Simulation summary

V6Nb (space group R-3), at the lattice parameters of Ta6Nb; r²SCAN; mean distance to the nearest neighbour 2.633 Å; mean distance from the V site to its 8 nearest neighbours 2.846 Å
wulfenite (PbMoO4) (space group I41/a); r²SCAN; lowest optical phonon at the zone centre (negative if imaginary) 60.33 cm⁻¹; mean lattice thermal conductivity at 300 K 1.307 W/(m K); lattice thermal conductivity across the c axis at 300 K 1.382 W/(m K); mean lattice thermal conductivity at 300 K with a single isotope of each element 1.311 W/(m K); vs experimental value: thermal conductivity = 1.5 W/(m K) (same along a and c), thermal conductivity = 1.5 W/(m K) (scheelite, single crystal, 298 K)
Ti6RuAlC4 (space group P-6m2); HSE; density of states within about 0.4 eV of the Fermi level 0.294 states/eV per atom
CaGeP2O8 (space group C2/m); SCAN+rVV10; volume 11.3 Å³ per atom; vs experimental value: CaGeP2O8 (C2/c): volume = 11.48 Å³/atom (293 K, diffraction)
MgV2O6 (space group C2/m), -0.8% (010) biaxial strain; HSE; computed smallest direct gap 4.452 eV
SOCl2 (space group P21/m), under 4 GPa; HSE06+D3(BJ); volume 19.3 Å³ per atom
Ba2LaBiO6 (space group Fm-3m); HSE; computed band gap 3.81 eV; vs experimental value: Ba2LaBiO6 (phase not stated): optical gap = 1.77 eV (powder, diffuse reflectance)
SrRuRhAs2 (space group I-4m2); PET-MAD-S 1.6 (machine-learned potential); shear modulus (Hill average) 33.25 GPa; Young's modulus (Hill average) 87.38 GPa; elastic constant C11 167.4 GPa; elastic constant C12 58.53 GPa; elastic constant C13 48.57 GPa; elastic constant C33 92.01 GPa
CdHg2Zn2Te5 (space group I-4m2); HSE (remark: without LO-TO splitting); highest zone-center phonon 179 cm⁻¹
CsKS (space group P42/mmc); PBEsol+D3(BJ); lowest optical phonon at the zone centre (negative if imaginary) 56.74 cm⁻¹
Rb2Ca2SbBi (space group P4mm), +3% strain applied along the [100] axis; LDA (VWN); computed smallest direct gap 1.049 eV
CaPtGe (space group P63/mmc); MACE-MPA-0 (machine-learned potential); shear modulus (Hill average) 29.06 GPa; Young's modulus (Hill average) 75.87 GPa; elastic constant C11 161.1 GPa; elastic constant C12 85.09 GPa; elastic constant C13 55.62 GPa; elastic constant C33 46.66 GPa